First-principles data

Crystal, Space group, System, Method, Remark, Result, observed
CuBeGaSe3, Cc, -, HSE, -, calculated minimum direct band gap 2.11 eV; ρ_calc 5.16 g cm⁻³; energy above the convex hull of competing phases 27 meV per atom, -
ZrRhP (0 1 3), Pnma, -, r²SCAN, -, work function 3.9 eV, -
Sb8Se3, R-3m, -, r²SCAN, -, atomic volume 30 Å3/atom, -
PrAgSn, P63mc, (10-13) surface, r²SCAN, -, E_surf 1.1 J m-2, -
BaGaBi2, Cmcm, -, r2SCAN+rVV10, with most of the surface rearranged, mean specific surface energy of the Wulff polyhedron 0.40 J m-2; largest {hkl} Wulff area fraction 35 %; particle flatness (Wulff model) 1.31; crystal elongation from the Wulff construction 1.29; equilibrium crystal shape (ECS) sphericity Ψ 0.91; E_form (5 nm NP) -0.409 eV/atom, -
La6MoO12, R-3, -, r²SCAN, -, total (electronic + ionic) dielectric constant ε_0 for screening of a point charge 30.8, -
MgTi3, Pm-3m, (221) surface, r²SCAN, -, E_surf 1.6 J m-2, -
TiVRe2 (3 3 1), Fm-3m, -, r²SCAN, -, work function 4.4 eV, -
CaSc2S4 (3 0 2), Pnma, -, r²SCAN, -, E_surf 0.8 J m-2, -
Magnéli phase V6O11, -, -, r2SCAN+U, -, ΔE_f -2.5 eV/atom, "formation enthalpy -4099 kJ/mol (powder, 298.15 K, combustion calorimetry)"
wurtzite-stannite Cu2HgGeS4, -, P_i, "the study of a defect (r2SCAN, against HSE06's band edges)", -, "ΔE_f of the defect at midgap under optimal growth conditions for its formation 2.11 eV; ΔE_f of the interstitial (E_F at mid-gap, μ of the pure element) 2.04 eV", -
YTa3N6, P21/m, -, DFT-LDA, -, atomic volume 11 Å3/atom, -
indium oxyfluoride, Pmn21, -, HSE, -, calculated minimum direct band gap 2.95 eV; ρ_calc 6.05 g cm⁻³; energy above the convex hull of competing phases 57 meV per atom, InOF (Fddd): density 6.6 g/cm³
Mn3FeGa2, Cm, -, r²SCAN, -, ΔE_f -0.1 eV/atom, -
Sc5GaS4, I4/m, -, r2SCAN+rVV10, -, atomic volume 18 Å3/atom, -
ScCo2Ni2InSn2, P-4m2, -, r²SCAN, -, modulus of elasticity in shear 48 GPa; elastic modulus 126 GPa, -